Simulation summary

r2SCAN0 run on MgO6Zn5 (No. 156) finished: computed lowest direct band-gap energy E_dir = 3.789 eV
TPSS run on AgLa5S8 (No. 216) finished: computed lowest direct band-gap energy E_dir = 2.299 eV
HSE06 run on SSe3Zn4 (No. 156), P = 1.5 GPa finished: computed lowest direct band-gap energy E_dir = 2.541 eV
r2SCAN+D3(BJ)-ATM run on Se2W (No. 186) finished: computed lowest direct band-gap energy E_dir = 1.642 eV [measured: Se2W (2H, P63/mmc): smallest direct gap 1.73 eV]
HISS+SOC run on BaO4Y2 (No. 227) finished: computed lowest direct band-gap energy E_dir = 5.983 eV, mh* (harmonic average over directions) = 1.306 mₑ, VRH shear modulus G = 38.10 GPa, E_Hill = 103.2 GPa, Voigt-Reuss-Hill Poisson ratio ν_VRH = 0.354, speed of sound (longitudinal, polycrystalline) = 5.709 km/s [measured: BaO4Y2 (orthorhombic, Pnma): Young's modulus 108 GPa]
TPSS run on As2PbSi (No. 122) (remark: doubtful: the gap is so narrow that the bands may be crossed or inverted) finished: computed lowest direct band-gap energy E_dir = 0.213 eV
HSE06 run on AgAlGa4Se8 (No. 111) finished: computed lowest direct band-gap energy E_dir = 1.721 eV, mh* (harmonic average over directions) = 0.856 mₑ
HLE16 run on BaMgSe4Sn (No. 125), in the unit cell of BaMgTiSe4 finished: computed lowest direct band-gap energy E_dir = 2.331 eV
HSE06 run on AlAs3GaIn (No. 44) finished: computed lowest direct band-gap energy E_dir = 1.320 eV
HSE06 run on Al3InSb4 (No. 38) finished: computed lowest direct band-gap energy E_dir = 1.458 eV
HSE06 run on O7Sb2Zn2 (No. 12) finished: computed lowest direct band-gap energy E_dir = 3.688 eV, VRH shear modulus G = 30.95 GPa, E_Hill = 82.90 GPa, Voigt-Reuss-Hill Poisson ratio ν_VRH = 0.339, speed of sound (longitudinal, polycrystalline) = 5.011 km/s, transverse wave speed cT in a polycrystalline solid = 2.472 km/s
HSE06 run on Cd4HgSSe4 (No. 160), (0001) in-plane biaxial strain of +0.8% finished: computed lowest direct band-gap energy E_dir = 0.947 eV, strain-induced change in total energy = 1.017 meV per atom, average in-plane stress (tensile positive) = 0.715 GPa
vdW-DF2 run on CsLaS2 (No. 166) finished: computed lowest direct band-gap energy E_dir = 2.606 eV
HSE06 run on CsO2Tl (No. 166), (0001) in-plane biaxial strain of -0.75% finished: computed lowest direct band-gap energy E_dir = 2.344 eV
HSE06 run on BaCu2O2 (No. 141) finished: computed lowest direct band-gap energy E_dir = 2.580 eV
M08-SO run on Cl2O2W (No. 26), (100) in-plane biaxial strain of -1% finished: computed lowest direct band-gap energy E_dir = 5.816 eV [measured: unstrained Cl2O2W (Cc): band gap 2.8 eV (UV-vis diffuse reflectance)]